{"compound": "tausonite (O3SrTi)", "system": "under an applied pressure of 12 GPa", "method": "rigid-ion Morse (force field)", "remark": "without LO-TO splitting", "highest Γ-point phonon frequency [1/cm]": 758, "experiment": "O3SrTi (cubic perovskite, Pm-3m) at ambient pressure: highest zone-centre phonon = 546 cm⁻¹ (earlier experimental reports)"}
{"compound": "CoKO2", "space_group": "No. 82", "system": "+0.75% equibiaxial strain in (001)", "method": "PET-OMat-S (machine-learned potential)", "V/N [Å3/atom]": 15.7, "experiment": "unstrained CoKO2 (P4/nmm): volume = 14.36 Å³/atom (diffraction)"}
{"compound": "ScAlO3", "space_group": "R-3c", "method": "DFT (PBEsol)", "lowest zone-centre optic mode frequency (negative when imaginary) [1/cm]": -203.7, "average high-frequency dielectric constant": 4.617, "long-wavelength refractive index n∞ averaged over polarisation directions": 2.149, "extraordinary minus ordinary refractive index": -0.087}
{"compound": "AgCu2Al", "space_group": "P-6m2", "method": "DFT (PBEsol)", "length of lattice vector a [Å]": 2.760, "cell length c [Å]": 8.300, "density [g/cm³]": 7.941, "⟨dNN⟩ [Å]": 2.572}
{"compound": "CoGe2PdPt2Si2", "space_group": "No. 107", "system": "+1.5% equibiaxial strain in (001)", "method": "revPBE", "V/N [Å3/atom]": 15.3}
{"compound": "AlInO6Zn3", "space_group": "No. 160", "system": "+1% equibiaxial strain in (0001)", "method": "LAK", "V/N [Å3/atom]": 11.9}
{"compound": "KMgSb", "space_group": "P63mc", "method": "DFT (PBEsol)", "V/N [Å3/atom]": 38.8, "experiment": "KMgSb (P4/nmm): volume = 31.65 Å³/atom (diffraction)"}
{"compound": "PtTe2", "space_group": "P-3m1", "method": "r2SCAN+D3(BJ)", "V/N [Å3/atom]": 24.7, "experiment": "volume = 24.43 Å³/atom (diffraction)"}
{"compound": "NbW3Se8", "space_group": "Imm2", "method": "r2SCAN meta-GGA", "remark": "doubtful: it includes the strain energy of another functional's geometry", "E_f [eV atom⁻¹]": -0.66}
{"compound": "ReSe4Sn", "space_group": "No. 10", "system": "under an applied pressure of 1 GPa", "method": "rev-vdW-DF2", "length of lattice vector a [Å]": 5.580, "b-axis lattice constant [Å]": 3.461, "cell length c [Å]": 6.986, "density [g/cm³]": 7.664, "⟨dNN⟩ [Å]": 2.548, "min. Re–1NN distance [Å]": 2.482}
{"compound": "NiAs-type IrSn", "space_group": "No. 194", "method": "revPBE", "theoretical energy band gap [eV]": 0.00}
{"compound": "Ga3Li", "space_group": "No. 221", "system": "biaxially strained by -2.4% in the (111) plane, cell otherwise fixed", "method": "PET-OMAD-S (machine-learned potential)", "lowest zone-centre optic mode frequency (negative when imaginary) [1/cm]": 82.01}
{"compound": "ordered In0.5Ga0.5S", "space_group": "No. 187", "method": "PET-OMat-S+D3(BJ) (machine-learned potential)", "remark": "without LO-TO splitting", "highest Γ-point phonon frequency [1/cm]": 329}
{"compound": "GaInSSe", "space_group": "No. 156", "method": "PBE+D3(BJ)", "V/N [Å3/atom]": 25.4}
{"compound": "C2GeSi2Sn", "space_group": "No. 8", "system": "+0.75% equibiaxial strain in (100)", "method": "DFT (PBE)", "length of lattice vector a [Å]": 11.50, "b-axis lattice constant [Å]": 3.511, "cell length c [Å]": 5.140, "density [g/cm³]": 4.787, "⟨dNN⟩ [Å]": 2.041, "min. Si–1NN distance [Å]": 1.907}
{"compound": "InN7Sc6", "space_group": "No. 71", "system": "strained +6.75% in shear between [100] and [001]", "method": "DFT-LDA", "theoretical energy band gap [eV]": 0.24}
{"compound": "In3Ga5N4As4", "space_group": "P3m1", "method": "DFT (PBE)", "V/N [Å3/atom]": 19.2}
{"compound": "MnP-type PdGe", "space_group": "Pnma", "system": "-2% biaxial strain in the (010) plane", "method": "DFT (PBE)", "density of states within about 0.2 eV of the Fermi energy [states/eV per atom]": 0.267}
{"compound": "Cd2Mg2SSeTe2", "space_group": "No. 25", "system": "+0.5% equibiaxial strain in (001)", "method": "r2SCAN meta-GGA", "length of lattice vector a [Å]": 4.418, "b-axis lattice constant [Å]": 8.882, "cell length c [Å]": 6.091, "density [g/cm³]": 4.444, "⟨dNN⟩ [Å]": 2.614, "min. Mg–1NN distance [Å]": 2.505}
{"compound": "Al2InSb3", "space_group": "No. 156", "method": "DFT (PBEsol)", "V/N [Å3/atom]": 30.7}
{"compound": "CsCl-type MgTl", "system": "+1.5% equibiaxial strain in (001)", "method": "AM05", "density of states within about 0.2 eV of the Fermi energy [states/eV per atom]": 0.392, "average vF [10⁵ m/s]": 12.52, "⟨σ∥⟩ (tension positive) [GPa]": 0.801}
{"compound": "CdGeO7SiSn", "space_group": "No. 1", "method": "PBE0@PBE", "theoretical energy band gap [eV]": 4.58}
{"compound": "CsInO6Ti2", "space_group": "No. 123", "method": "SevenNet-l3i5 (machine-learned potential)", "lowest zone-centre optic mode frequency (negative when imaginary) [1/cm]": -223.0}
{"compound": "NaLaTi2O6", "space_group": "P4/mmm", "method": "r2SCAN meta-GGA", "effective mass of electrons [m0]": 0.66}
{"compound": "ordered Sn0.5Ge0.25Si0.25", "space_group": "No. 160", "system": "+1.2% [11-20] uniaxial strain", "method": "PET-MAD-S 1.6 (machine-learned potential)", "V/N [Å3/atom]": 28.3}
{"compound": "ordered Ta0.25Nb0.75Se2", "space_group": "No. 10", "system": "+0.5% equibiaxial strain in (100)", "method": "r2SCAN meta-GGA", "V/N [Å3/atom]": 22.6}
{"compound": "In2TeSe", "system": "sheet", "method": "SCAN", "ionisation energy [eV]": 5.39}
{"compound": "Au2I2PTe3", "space_group": "No. 6", "system": "+2% equibiaxial strain in (001)", "method": "DFT (PBE)", "longest Te–X distance (X = first-shell neighbor) [Å]": 2.834, "(001) out-of-plane strain [%]": -2.344}
{"compound": "AsBiK2S6Sn", "space_group": "No. 143", "system": "biaxially strained by +3% in the (0001) plane, cell otherwise fixed", "method": "rSCAN", "theoretical minimum vertical band gap [eV]": 1.543}
{"compound": "GeMg2O6Sn", "space_group": "No. 146", "method": "DFT (PBE)", "E_f [eV atom⁻¹]": -2.10}
{"compound": "Cd4ClIP6", "space_group": "No. 5", "method": "PW91", "remark": "doubtful: it includes the strain energy of another functional's geometry", "E_f [eV atom⁻¹]": -0.33}
{"compound": "CrO6Te", "space_group": "No. 6", "method": "PBE+D3(BJ)", "density [g/cm³]": 3.957, "⟨dNN⟩ [Å]": 1.724, "length of lattice vector a [Å]": 3.869, "b-axis lattice constant [Å]": 6.134, "cell length c [Å]": 5.229, "angle β between the conventional lattice vectors a and c [deg]": 111.3}